Simulation summary

Calculations on wurtzite BeO (P63mc, no. 186) with hybrid DFT (HSE06) yield a HSE06 lattice thermal conductivity in the a direction at 300 K from the phonon BTE of 390.34 W/m-K, a HSE06 phonon thermal conductivity in the b direction at 300 K from Boltzmann transport theory of 390.34 W/m-K, a c-axis lattice thermal conductivity at 300 K from the Boltzmann transport equation with HSE06 of 386.10 W/m-K, a phonon mean free path at 50% cumulative lattice thermal conductivity at 300 K (BTE, HSE06) of 104.7 nm, a directionally averaged lattice thermal conductivity κL of the isotopically pure crystal at 300 K from the HSE06 phonon BTE of 396.16 W/m-K and a four-phonon scattering rate normalized to the total rate for heat-carrying phonons at 300 K (BTE at the HSE06 level) of 5.0 %. In experiments on it, the thermal conductivity is 370 W/(m K) (bromellite, in the basal plane) and the thermal conductivity is 370 W/(m K) (300 K).
With DFT (r2SCAN), we obtain for the (001) surface plane of HfSiSe (P4/nmm, no. 129) a work function Φ of 4.8 eV.
Calculations on α-Ti (P63/mmc) with DFT (r2SCAN) yield a relative spread of the superconducting gap over the Fermi surface (r2SCAN, with any SOC correction) of 63 %, a defect-free London length λL calculated with r2SCAN, including the spin-orbit correction if any of 63 nm, a clean-limit coherence length (r2SCAN, with any SOC correction) of 148 nm, a λ × mean-squared phonon energy from r2SCAN (SOC correction included, if any) of 229 meV² and a logarithmic moment ω_log of the Eliashberg spectral function at the r2SCAN level, after any spin-orbit correction of 16.8 meV.
With DFT (r2SCAN), we obtain for HfPtGe (Pnma) a min. mode Gruneisen parameter at Γ (wavenumbers over 50 cm⁻¹) of 1.63, a mode Grüneisen parameter of the highest-frequency zone-center phonon of 1.79, a pressure coefficient of the highest zone-center phonon frequency of 2.43 cm⁻¹ per GPa, a frequency of the highest optical mode at q = 0 neglecting LO–TO splitting of 257 cm^-1, a Raman pressure coefficient ∂ω/∂p (highest-frequency Raman line) of 2.43 cm⁻¹ per GPa and a bulk modulus under hydrostatic pressure of 189 GPa.